TaPd3Si5 in Imm2, no. 44
functional: HSE06
density of states N(E) averaged over approximately EF ± 0.2 eV: 0.303 states/eV per atom

CuTiS3 in P21/m
functional: r2SCAN+rVV10
density of states N(E) averaged over approximately EF ± 0.2 eV: 0.336 states/eV per atom

ZrCrPt6 in P4/mmm, no. 123, on the lattice of VCrPt6
functional: PBEsol
density of states N(E) averaged over approximately EF ± 0.2 eV: 0.922 states/eV per atom
DOS spin polarization near EF: 57.82 %
maximum local spin moment: 2.806 Bohr magnetons
magnetocrystalline anisotropy energy density (positive for an easy axis): 0.118 MJ/m³
orbital moment m_orb of the most strongly magnetic element: 0.126 Bohr magnetons

CoNiV2Sb4 in P-3m1, no. 164, +1.5% biaxial strain in the (0001) plane, other dimensions held
functional: PBEsol
density of states N(E) averaged over approximately EF ± 0.2 eV: 0.810 states/eV per atom
strain-induced change in total energy: 6.290 meV/atom
average in-plane stress (σxx + σyy)/2 (tensile > 0): 3.642 GPa

Li2WF6 in P312, no. 149
functional: SCAN
density of states N(E) averaged over approximately EF ± 0.2 eV: 1.379 states/eV per atom

SrRuO3 in Imma, no. 74, +1% biaxial strain in the (010) plane
functional: PBEsol
density of states N(E) averaged over approximately EF ± 0.2 eV: 0.486 states/eV per atom
DOS spin polarization near EF: -18.81 %
maximum local spin moment: 1.254 Bohr magnetons
strain-induced change in total energy: 2.488 meV/atom
average in-plane stress (σxx + σyy)/2 (tensile > 0): 3.554 GPa
measured: unstrained SrRuO3 (Pnma): ordered moment 1.4 μB (for Ru, neutron powder diffraction)

WAu3 in Pmmn, no. 59
functional: AM05
density of states N(E) averaged over approximately EF ± 0.2 eV: 1.084 states/eV per atom

Sr2Ni2As2N in C2/m, +2% uniaxial strain along [001], other dimensions held
functional: PBEsol
density of states N(E) averaged over approximately EF ± 0.2 eV: 0.611 states/eV per atom
strain-induced change in total energy: 2.822 meV/atom
uniaxial tensile stress (negative in compression): 2.349 GPa